Computed values

When MgLa2Y [P4mm] (-0.8% biaxial strain in the (001) plane) is calculated with SOGGA (remark: without LO-TO splitting), the highest-frequency Γ mode without LO–TO splitting is 210 1/cm.

When GeIn2Te4 [R3m, rhombohedral] is calculated with r2SCAN+rVV10, the lowest zone-centre optic mode frequency (negative when imaginary) is 30.77 1/cm.

When Mg3Y2Lu [P4/mmm] is calculated with HSE, the lowest zone-centre optic mode frequency (negative when imaginary) is 75.32 1/cm.

When InKSe2 [P-3m1, trigonal] is calculated with rev-vdW-DF2, the bulk modulus B is 37 GPa.

We ran PET-MAD-S 1.6 (machine-learned potential) on LuNbSe4 [P2/c, monoclinic] and found that its cell volume per atom is 24.4 Å3/atom.

When Ni2W [Immm, orthorhombic] is calculated with RPA@r2SCAN, the formation energy from the elements is -0.01 eV/atom.

When AlBiGa2P2 [I-4m2, tetragonal] (constrained to the Ga2AlP2Sb lattice) is calculated with HSE, the computed Eg is 0.69 eV.

We ran LDA (VWN) on BeCd3O4 [I-42m] and found that its computed direct band gap is 0.371 eV.

We ran PET-MAD-S 1.6 (machine-learned potential) on BaSrMgTe3 [Cmcm] (remark: without LO-TO splitting) and found that its highest-frequency Γ mode without LO–TO splitting is 271 1/cm.

When CrRh [Pmma, orthorhombic] is calculated with SevenNet-l3i5 (machine-learned potential), the cell volume per atom is 13.1 Å3/atom.

When NiSi4Ti [C2/m, monoclinic] is calculated with r²SCAN, the computed Eg is 0.00 eV.

We ran HSE on Rb4Sr4AsPBi2 [I4mm] and found that its mass density is 3.889 g cm⁻³, its avg. NN distance rNN is 3.299 Å, its unit-cell edge length a is 7.860 Å, its c-axis length is 16.82 Å and its Rb-site bond distance averaged over the first neighbor shell is 4.266 Å.

We ran PET-MAD-S 1.6 (machine-learned potential) on CaGaLaSi [Amm2, orthorhombic] and found that its formation energy from the elements is -0.70 eV/atom.

When CaMgO2 [R-3m, rhombohedral] (biaxially strained by -1.6% in the (0001) plane) is calculated with HSE, the computed Eg is 6.06 eV.

When Ag2InSb2Sn [R3m, rhombohedral] (-2.25% [0001] uniaxial strain) is calculated with r²SCAN (remark: without LO-TO splitting), the highest-frequency Γ mode without LO–TO splitting is 142 1/cm.

We ran DFT-LDA on Nb4Si3GeSe4 [I-42m] (remark: doubtful: it includes the strain energy of another functional's geometry) and found that its ΔH_mix relative to NbSiSe (P4/nmm) and NbGeSe (P4/nmm) is 5.046 meV per atom.

We ran HSE on GaMn3 [Fm-3m, cubic] (remark: not the ground state) and found that its total magnetic moment per atom is 3.16 μB/atom. When GaMn3 (cubic D0_3, Fm-3m) is measured, the saturation moment per atom is 0.133 μB (film, 300 K, on V-buffered MgO, possible atomic disorder).

We ran r²SCAN on Cu3Au-type Pt3Ti and found that its density of states N(E) averaged over approximately EF ± 0.4 eV is 0.661 states/eV per atom.

We ran GGA-PBEsol on F6HfHg [Fm-3m, cubic] and found that its CBM effective mass is 0.68 m₀.

When F2LaS2Sb [Pmn2_1, orthorhombic] (biaxially strained by +1.5% in the (001) plane) is calculated with DD-r2SCANH, the computed direct band gap is 2.928 eV.

We ran rVV10 on Ge3Se2SnTe2 [R3m, rhombohedral] and found that its CBM effective mass is 0.26 m₀.

We ran GGA-PBEsol on AlIn3N4 [R3m, rhombohedral] (remark: doubtful: the gap is so narrow that the bands may be crossed or inverted) and found that its computed direct band gap is 0.089 eV.

When Ba3Ca3Se5S [Cm] is calculated with r²SCAN, the mean electronic dielectric constant ε∞ is 4.939 and the static refractive index n(0) averaged over directions is 2.222.

When RuW [Pmma, orthorhombic] is calculated with HISS, the density of states N(E) averaged over approximately EF ± 0.2 eV is 0.771 states/eV per atom and the average band velocity magnitude at EF is 4.506 10⁵ m/s.

When rock-salt GaTe [Fm-3m] (-1% uniaxial strain along [111]) is calculated with WC, the density of states N(E) averaged over approximately EF ± 0.2 eV is 0.406 states/eV per atom and the average band velocity magnitude at EF is 11.29 10⁵ m/s.

When AsGe2Mg2P3 [C2, monoclinic] is calculated with HSE, the cell volume per atom is 22.7 Å3/atom.

We ran r²SCAN on Al2SSe2 [Cc] (+2% biaxial strain in the (010) plane) and found that its total (electronic + ionic) dielectric constant is 8.0.

We ran GGA-PBEsol on Cu2Ga2SSeTe2 [C2, monoclinic] and found that its cell volume per atom is 23.1 Å3/atom.

When Mg7O8Sr [P3m1, trigonal] is calculated with BEEF-vdW, the lowest zone-centre optic mode frequency (negative when imaginary) is 108.0 1/cm.

When body-centered cubic tantalum metal (strained +6.75% in shear between [110] and [001]) is calculated with HSE12s, the density of states N(E) averaged over approximately EF ± 0.2 eV is 1.167 states/eV per atom and the average band velocity magnitude at EF is 6.467 10⁵ m/s.

We ran HSE on CoPt [Pmma, orthorhombic] and found that its total magnetic moment per atom is 1.30 μB/atom. Experimentally, CoPt (P4/mmm) has a net moment of 1.2 μB/atom.

When WNi3In2 [P4/mmm] (on the lattice of WNi3Mg2) is calculated with GGA-PBEsol (remark: without LO-TO splitting), the highest-frequency Γ mode without LO–TO splitting is 255 1/cm.